{"compound": "PdSrSb", "space_group": "P63/mmc", "method": "BEEF-vdW", "volume [Å³ per atom]": 28}
{"compound": "MgCdZn2TeSe3", "space_group": "Cm", "method": "PBEsol", "volume [Å³ per atom]": 26}
{"compound": "silver aluminum telluride", "space_group": "Pmn21", "system": "ε_biax = +0.8% in the (100) plane", "method": "r2SCAN", "volume [Å³ per atom]": 31, "experiment": "unstrained AgAlTe2 (I-42d): volume = 29.31 Å³/atom (diffraction)"}
{"compound": "rhombohedral antimony", "space_group": "R-3m", "method": "PBEsol", "volume [Å³ per atom]": 30, "experiment": "volume = 30.14 Å³/atom (diffraction)"}
{"compound": "BaPt2Cu3", "space_group": "P6/mmm", "method": "LDA", "volume [Å³ per atom]": 17}
{"compound": "K4H3F", "space_group": "I4/mmm", "system": "under 6 GPa", "method": "WC", "volume [Å³ per atom]": 17}
{"compound": "Cu3Pt", "space_group": "Pm-3m", "method": "r2SCAN", "volume [Å³ per atom]": 13}
{"compound": "NbO-type molybdenum mononitride", "method": "PBEsol", "volume [Å³ per atom]": 11, "experiment": "MoN (P63mc): volume = 10.01 Å³/atom (diffraction)"}
{"compound": "AuNiTaTi", "space_group": "P4mm", "method": "LDA", "volume [Å³ per atom]": 15}
{"compound": "Al2BP2As", "space_group": "P3m1", "method": "PET-MAD-S 1.6+D3(BJ) (machine-learned potential)", "volume [Å³ per atom]": 18}
{"compound": "CMo2", "space_group": "P-3m1", "method": "r2SCAN", "volume [Å³ per atom]": 12}
{"compound": "Al8CuRhW2", "space_group": "P312", "method": "MACE-MPA-0 (machine-learned potential)", "volume [Å³ per atom]": 15}
{"compound": "nickel stannate", "space_group": "R-3", "method": "r²SCAN+rVV10", "volume [Å³ per atom]": 11}
{"compound": "Ga2PtSr", "space_group": "R-3m", "method": "HSE06", "volume [Å³ per atom]": 23}
{"compound": "Co3VSe4", "space_group": "P-43m", "method": "LDA", "volume [Å³ per atom]": 17}
{"compound": "AlAgGeSe4", "space_group": "I-4", "method": "r2SCAN", "volume [Å³ per atom]": 25}
{"compound": "PdIn", "space_group": "Pm-3m", "method": "WC", "volume [Å³ per atom]": 17}
{"compound": "ordered Sn0.4Ge0.6", "space_group": "R-3m", "method": "GFN1-xTB (tight binding)", "volume [Å³ per atom]": 28}
{"compound": "Zr3S4Te2", "space_group": "P-3m1", "system": "at 1.5 GPa", "method": "r²SCAN+rVV10", "volume [Å³ per atom]": 24}
{"compound": "Ga2CdS3Se", "space_group": "P1", "method": "SOGGA", "volume [Å³ per atom]": 23}
{"compound": "NbLu2KO6", "space_group": "C2/m", "method": "HSE06", "volume [Å³ per atom]": 14}
{"compound": "Ta3Cu", "space_group": "Pm-3n", "method": "r2SCAN", "volume [Å³ per atom]": 17}
{"compound": "InRh2Fe", "space_group": "P4/mmm", "system": "under 3 GPa", "method": "HSE06", "volume [Å³ per atom]": 15}
{"compound": "YScSi", "space_group": "P4/nmm", "method": "LDA", "volume [Å³ per atom]": 21}